Simulation summary

We ran DFT (PBEsol) on a Ni atom occupying a vanadium lattice site in V2CaO4 (Cmcm) (1/12 substitution) (remark: doubtful) and found that its N(E) within ~0.4 eV of EF is 0.448 states/eV per atom.
When neutral interstitial O in Ga6N5As (Cm) (calculated in a cell of 24 atoms) is calculated with HSE03, the N(E) within ~0.4 eV of EF is 0.019 states/eV per atom.
When an Au atom occupying a Cu lattice site in CuRh5Ti4 (P4/mmm) (1/4 substitution) is calculated with HSE06 hybrid DFT, the N(E) within ~0.4 eV of EF is 0.559 states/eV per atom.
When a Ti atom occupying an Ir lattice site in IrO2 (Pa-3) (1/16 substitution) is calculated with HSE06 hybrid DFT, the N(E) within ~0.4 eV of EF is 0.467 states/eV per atom.
When Mn5Si3-type Ti5Si3 is calculated with r2SCAN+SOC, the N(E) within ~0.4 eV of EF is 0.637 states/eV per atom.
We ran DFT (PBEsol) on P substituting for Se (next to 4 In) in MgMnIn4Se8 (R3m) (1 in 16) (remark: not the ground state) and found that its N(E) within ~0.4 eV of EF is 0.172 states/eV per atom, its spin polarization near the Fermi level is 67.82 %, its M_tot per cell is 8.937 Bohr magnetons and its maximum site-projected spin moment is 4.008 Bohr magnetons.
We ran HSE06 hybrid DFT on neutral interstitial C in RuLa (P63/mmc) (calculated in a cell of 32 atoms) (remark: doubtful) and found that its N(E) within ~0.4 eV of EF is 0.417 states/eV per atom.
When Al3CuCoRhHf3 (P-6) is calculated with MS-PBEl, the N(E) within ~0.4 eV of EF is 0.412 states/eV per atom.
We ran r2SCAN+SOC on a Ti atom occupying a Pd lattice site in PdTa (P4/nmm) (1/16 substitution) and found that its N(E) within ~0.4 eV of EF is 0.653 states/eV per atom.
When SnCoLa5 (P4/mmm) is calculated with BEEF-vdW, the N(E) within ~0.4 eV of EF is 1.292 states/eV per atom.
We ran r2SCAN+D3(BJ) on a C atom occupying an O lattice site in InCu6O8 (Fm-3m) (C doping level: 3.12%) and found that its N(E) within ~0.4 eV of EF is 0.409 states/eV per atom.
We ran DFT (PBEsol) on a neutral Ba-on-Sr antisite in Ba2SrCa (P4mm) (32-atom cell) and found that its N(E) within ~0.4 eV of EF is 1.388 states/eV per atom.
We ran SOGGA on a neutral Sc antisite on the Hf site (next to 3 Hf, 1 Sc and 12 Zn) in Zn8Hf3Sc (P3m1) (calculated in a cell of 36 atoms) and found that its N(E) within ~0.4 eV of EF is 0.868 states/eV per atom.
We ran rVV10 on a Se atom occupying a Te lattice site (site 2 of 3) in Pd2HfTe6 (P-3m1) (1/24 substitution) and found that its N(E) within ~0.4 eV of EF is 0.523 states/eV per atom.
We ran HISS on a neutral Pt-on-Pd antisite (site 3 of 7) in PtPd14Cu (Amm2) (48-atom cell) and found that its N(E) within ~0.4 eV of EF is 1.018 states/eV per atom.
We ran r2SCAN-L on C11b PdTi2 and found that its N(E) within ~0.4 eV of EF is 0.759 states/eV per atom.
When As substituting for Se (site 2 of 3) in Hf4S3Se3Te2 (Cm) (1 in 6) is calculated with rVV10, the N(E) within ~0.4 eV of EF is 0.213 states/eV per atom.
When a neutral N interstitial in ZnTiSc2N (P4/mmm) (calculated in a cell of 30 atoms) is calculated with vdW-DF3-opt2, the N(E) within ~0.4 eV of EF is 0.552 states/eV per atom.
When a Zn atom occupying a Cu lattice site in AlCuPt2 (Pmmm) (1/8 substitution) is calculated with DFT (PBEsol), the N(E) within ~0.4 eV of EF is 0.235 states/eV per atom.
We ran HSE06 hybrid DFT on Fe substituting for Ru in Ru2Co3Cu5 (P-6m2) (25% Fe) and found that its N(E) within ~0.4 eV of EF is 0.354 states/eV per atom, its spin polarization near the Fermi level is -22.09 %, its M_tot per cell is 18.7 Bohr magnetons and its maximum site-projected spin moment is 3.248 Bohr magnetons.
When Al2Pd5Np (Fmmm) is calculated with DFT (PBEsol), the N(E) within ~0.4 eV of EF is 1.048 states/eV per atom and the maximum site-projected spin moment is 3.312 Bohr magnetons.
We ran HSE06 hybrid DFT on a Co atom occupying a Pt lattice site in PtY2Si3 (P6/mmm) (1/4 substitution) and found that its N(E) within ~0.4 eV of EF is 0.283 states/eV per atom.
When an In atom occupying an Au lattice site (next to 8 Au and 2 Zn) in ZnAu11Ba (C2/m) (In doping level: 4.55%) is calculated with r2SCAN meta-GGA, the N(E) within ~0.4 eV of EF is 0.260 states/eV per atom.
We ran DFT (PBEsol) on a F atom occupying a N lattice site in Zr2HfN (R-3m) (1/7 substitution) and found that its N(E) within ~0.4 eV of EF is 0.963 states/eV per atom.
When a neutral Te antisite on the In site in InCuTe2 (R3m) (calculated in a cell of 28 atoms) is calculated with HSE06 hybrid DFT, the N(E) within ~0.4 eV of EF is 0.217 states/eV per atom.
We ran HSEsol on Ni substituting for Fe in FeN2 (Pnnm) (1 in 8) and found that its N(E) within ~0.4 eV of EF is 0.138 states/eV per atom.
We ran HSE06 hybrid DFT on V2Fe2PtNi3 (I4mm) (remark: doubtful: the run may have ended in a false, metastable or unconverged electronic or spin state) and found that its N(E) within ~0.4 eV of EF is 0.510 states/eV per atom, its spin polarization near the Fermi level is -4.10 % and its maximum site-projected spin moment is 3.245 Bohr magnetons.
We ran DFT (PBEsol) on Ni7Fe2Y2La (C2) (remark: doubtful: the average over energy may be far from the value at the Fermi level itself, and can even change the other way) and found that its N(E) within ~0.4 eV of EF is 0.930 states/eV per atom.
When a neutral Ga vacancy in GaAgSc2 (P4/mmm) (calculated in a cell of 32 atoms) is calculated with vdW-DF2, the N(E) within ~0.4 eV of EF is 0.936 states/eV per atom.
We ran LAK on AlCo2Ta (Fm-3m) and found that its N(E) within ~0.4 eV of EF is 0.209 states/eV per atom, its spin polarization near the Fermi level is 94.78 % and its maximum site-projected spin moment is 1.263 Bohr magnetons. In experiments on AlCo2Ta (Fm-3m), the ordered moment is 0.75 μB (for Co).
We ran BLYP on Sn2Zr4CN (P-3m1) and found that its N(E) within ~0.4 eV of EF is 0.433 states/eV per atom.
We ran HSE12s on GaCu6O8 (I4/mmm) and found that its N(E) within ~0.4 eV of EF is 0.347 states/eV per atom.